PBE+D3(BJ) predicts that CuCl in P4/nmm, no. 129 has a volume of 18.2 Å3/atom. Measurements on CuCl (P63mc) find a volume of 21.25 Å³/atom (diffraction). GGA-PBEsol predicts that tetragonal perovskite SnSrO3 has an enthalpy of formation of -2.32 eV per atom. PET-OMAD-S (machine-learned potential) predicts that La7Ni3 in P63mc (+1.5% shear strain between [11-20] and [0001]) has a strain energy of -0.011 meV per atom and a shear component of the stress tensor of 0.039 GPa. r²SCAN predicts that MgCdZnO3 in P21 has a hole effective mass (harmonic mean over directions) of 0.850 mₑ. PET-OMat-S (machine-learned potential) gives TiMoCoAl in Pmmm (+3% biaxial strain in the (010) plane, other dimensions held) (remark: without LO-TO splitting) a highest-frequency Γ mode without LO–TO splitting of 334 1/cm. GGA-PBEsol predicts that TiHfMg2O6 in I4/m, no. 87 has a calculated min. direct gap of 2.585 eV. GGA-PBEsol gives CuAl in P4/nmm, no. 129 a density of states within about 0.2 eV of the Fermi energy of 0.248 states/eV per atom and an energy relative to the CsCl-type phase of 21.91 meV per atom. DFT-LDA predicts that InAlSb2 in P-4m2 (-2.25% biaxial strain in the (001) plane) has a lowest optical-branch frequency at the BZ center (negative for an imaginary mode) of 42.38 1/cm. CHGNet 0.3.0 (machine-learned potential) gives hcp Cd (-1.5% biaxial strain in the (10-10) plane) a volume of 22.5 Å3/atom. Experimentally, unstrained Cd (P63/mmc) has a volume of 21.59 Å³/atom (diffraction). HSE predicts that CdO in Fm-3m, no. 225 has a calculated band-gap energy of 0.89 eV. In the lab, CdO (Fm-3m) shows an optical gap of 2.3 eV (direct). SevenNet-l3i5 (machine-learned potential) predicts that CaSe in Fm-3m, no. 225 (on the lattice of PbSe) (remark: without LO-TO splitting) has a highest-frequency Γ mode without LO–TO splitting of 113 1/cm. Experiment gives unstrained CaSe (Fm-3m) a highest zone-centre phonon of 168 cm⁻¹ (single crystal, infrared reflection). SevenNet-0 (machine-learned potential) predicts that AlAu in R-3m (remark: without LO-TO splitting) has a highest-frequency Γ mode without LO–TO splitting of 240 1/cm. r²SCAN gives an atomically thin sheet of Mg2CaI6 a calculated band-gap energy of 4.20 eV. MEAM (force field) predicts that NiFe2Mn in P4/mmm, no. 123 (+1% uniaxial strain along [001]) has a volume of 11.8 Å3/atom. GFN1-xTB (tight binding) predicts that PbGe2Si5 in R3m, no. 160 has a volume of 24.7 Å3/atom. GGA-PBE predicts that InAg3 in Cmmm, no. 65 (remark: doubtful) has a ⟨vF⟩ of 11.82 10⁵ m/s.